Calculated properties

Within r²SCAN, Ga6AlAsSb6 (space group Imm2) (+1% uniaxial strain along [100], other dimensions held) (remark: without LO-TO splitting) is found to have a highest optical phonon frequency at Γ of 322 1/cm.

Within GGA-PBEsol, Ni6GeAs (space group P4/mmm, no. 123) (remark: without LO-TO splitting) is found to have a highest optical phonon frequency at Γ of 291 1/cm.

Si3Te4 (space group R-3m, no. 166) (at the lattice parameters of Ge3Te4) was studied in r²SCAN+rVV10 (remark: without LO-TO splitting), where its highest optical phonon frequency at Γ equals 310 1/cm.

Within r²SCAN, Mo8NbTa (space group Cmmm, no. 65) (+2% biaxial strain parallel to (001)) (remark: without LO-TO splitting) is found to have a highest optical phonon frequency at Γ of 260 1/cm.

Within PET-MAD-S 1.6 (machine-learned potential), InHg2AgSe4 (space group I-42m, no. 121) (ε_biax = -3% in the (001) plane, all other strains zero) (remark: without LO-TO splitting) is found to have a highest optical phonon frequency at Γ of 215 1/cm.

Within HSE, pyrite-type silicon(IV) oxide (space group Pa-3, no. 205) (remark: without LO-TO splitting) is found to have a highest optical phonon frequency at Γ of 843 1/cm. In the lab, SiO2 (P42/mnm) shows a highest zone-centre phonon of 966.2 cm⁻¹ (Raman).

Sc4As3S (space group Cmmm, no. 65) (-1% biaxial strain parallel to (001)) was studied in HSE (remark: without LO-TO splitting), where its highest optical phonon frequency at Γ equals 299 1/cm.

Within rVV10, H2InBr5 (space group P1, no. 1) (remark: without LO-TO splitting) is found to have a highest optical phonon frequency at Γ of 2223 1/cm.

Within HSE, Al2ZnSc3 (space group P4/mmm, no. 123) (ε_biax = +3% in the (110) plane, all other strains zero) (remark: without LO-TO splitting) is found to have a highest optical phonon frequency at Γ of 265 1/cm.

Ba2HfZrO6 (space group Fm-3m) (-2% biaxial strain in the (001) plane) was studied in MACE-MPA-0+D3(BJ) (machine-learned potential) (remark: without LO-TO splitting), where its highest optical phonon frequency at Γ equals 828 1/cm.

Within HSE, CuMoNbTi (space group F-43m, no. 216) (-0.5% biaxial strain parallel to (001)) (remark: without LO-TO splitting) is found to have a highest optical phonon frequency at Γ of 241 1/cm.

Hf3C2F (space group P-3m1) was studied in SevenNet-0 (machine-learned potential) (remark: without LO-TO splitting), where its highest optical phonon frequency at Γ equals 583 1/cm.

Within MACE-MPA-0 (machine-learned potential), NiRh2LaB (space group P4/mmm, no. 123) (remark: without LO-TO splitting) is found to have a highest optical phonon frequency at Γ of 430 1/cm.

Within GGA-PBEsol, VGe2 (space group P6222) (remark: without LO-TO splitting) is found to have a highest optical phonon frequency at Γ of 286 1/cm.

InGa3Te3S (space group P3m1) (+2% biaxial strain in the (0001) plane) was studied in r²SCAN+D3(BJ) (remark: without LO-TO splitting), where its highest optical phonon frequency at Γ equals 285 1/cm.

Cu2Cs2Cl2IBr (space group Amm2, no. 38) (+4.5% [001] uniaxial strain) was studied in GGA-PBEsol (remark: without LO-TO splitting), where its highest optical phonon frequency at Γ equals 252 1/cm.

omega-columbium (+3% [1-100] uniaxial strain) was studied in EAM (force field) (remark: without LO-TO splitting), where its highest optical phonon frequency at Γ equals 142 1/cm.

Zn2Hg3Te5 (space group I-4m2, no. 119) (+2.4% [001] uniaxial strain) was studied in r²SCAN (remark: without LO-TO splitting), where its highest optical phonon frequency at Γ equals 180 1/cm.

Within GGA-PBEsol, VTiGe4 (space group F222, no. 22) (remark: without LO-TO splitting) is found to have a highest optical phonon frequency at Γ of 327 1/cm.

NaAlSnO4 (space group I-4) was studied in MACE-MPA-0 (machine-learned potential) (remark: without LO-TO splitting), where its highest optical phonon frequency at Γ equals 751 1/cm.

Within GGA-PBEsol, ZnAuAgSiSe4 (space group I-4, no. 82) (remark: without LO-TO splitting) is found to have a highest optical phonon frequency at Γ of 389 1/cm.

TlAlK2I6 (space group R3, no. 146) (at the lattice parameters of K2ScTlI6) was studied in r²SCAN (remark: without LO-TO splitting), where its highest optical phonon frequency at Γ equals 204 1/cm.

Hg2Cd3Se5 (space group I-4m2, no. 119) (-1% [100] uniaxial strain) was studied in MACE-MPA-0+D3(BJ) (machine-learned potential) (remark: without LO-TO splitting), where its highest optical phonon frequency at Γ equals 189 1/cm.

Within HSE, Al5CuZr (space group P4/mmm, no. 123) (remark: without LO-TO splitting) is found to have a highest optical phonon frequency at Γ of 333 1/cm.